1. MnFeO2 (I-42d): r²SCAN+U bulk modulus B0 122 GPa
2. ZnBe2S3 (Imm2): DFT-r2SCAN bulk modulus B0 90 GPa
3. MgNi3Ge2 (P6mm): DFT-PBEsol bulk modulus B0 123 GPa
4. V4NiB4 (C2/m): DFT-r2SCAN bulk modulus B0 282 GPa
5. Ba3Lu4O9 (R3): DFT-r2SCAN bulk modulus B0 120 GPa
6. Li2InAl (F-43m): DFT-r2SCAN bulk modulus B0 45 GPa
7. Mg3HgAs16 (C2): DFT-r2SCAN bulk modulus B0 49 GPa
8. MgHgAu4O8 (P2/c): DFT-r2SCAN bulk modulus B0 102 GPa
9. Ir2Be3 (I4/mmm): DFT-PBEsol bulk modulus B0 239 GPa
10. gamma-Li3PS4: r²SCAN+rVV10 bulk modulus B0 36 GPa
11. Ag2NiGeO4 (P2/m): r²SCAN+U bulk modulus B0 155 GPa
12. RbInBr2 (Pnma): r²SCAN+rVV10 bulk modulus B0 13 GPa
13. MnGe3O8 (Immm): DFT-r2SCAN bulk modulus B0 253 GPa
14. VTeCl3OF4 (Cm): r²SCAN+rVV10 bulk modulus B0 21 GPa
15. La6Ir3O (Cmc2_1): DFT-r2SCAN bulk modulus B0 64 GPa
16. V2P2O7 (C2/c): r²SCAN+U bulk modulus B0 121 GPa
17. SrCa2Al2Ge2 (Immm): DFT-r2SCAN bulk modulus B0 49 GPa
18. LiNbO3-type MgTiO3: DFT-r2SCAN bulk modulus B0 176 GPa; vs experimental value: MgTiO3 (R-3): bulk modulus 161 GPa (single crystal, high-pressure single-crystal X-ray diffraction)
19. Sr3Sc4O8 (R-3m): DFT-r2SCAN bulk modulus B0 131 GPa
20. Ti2CuB3 (Cmcm): DFT-r2SCAN bulk modulus B0 222 GPa
21. α-Y2Si2O7 (P-1): DFT-r2SCAN bulk modulus B0 137 GPa; vs experimental value: Y2Si2O7 (γ, P21/c): bulk modulus 112 GPa (ceramic)
22. AlNbO3 (Pca2_1): DFT-r2SCAN bulk modulus B0 163 GPa
23. Zn4Sb2Te3 (P-4m2): r²SCAN+rVV10 bulk modulus B0 48 GPa
24. CaLa3In2 (P4/mmm): DFT-PBEsol bulk modulus B0 35 GPa
25. LiMg2SbP (Cmcm): DFT (LDA) bulk modulus B0 50 GPa
26. BiMg2GaO6 (R3): DFT-r2SCAN bulk modulus B0 164 GPa
27. Ta4CrSi3 (I4/mcm), non-spin-polarized: DFT-r2SCAN bulk modulus B0 233 GPa
28. Cd4AsPI2 (Pc): r²SCAN+rVV10 bulk modulus B0 33 GPa
29. RaAs2O6 (C2): r²SCAN+rVV10 bulk modulus B0 55 GPa
30. AcMg2In (Fm-3m): DFT-PBEsol bulk modulus B0 40 GPa
31. SrPb4SeS4 (I4/m): r²SCAN+rVV10 bulk modulus B0 58 GPa
32. Sc4Se3S (P-3m1): DFT-r2SCAN bulk modulus B0 94 GPa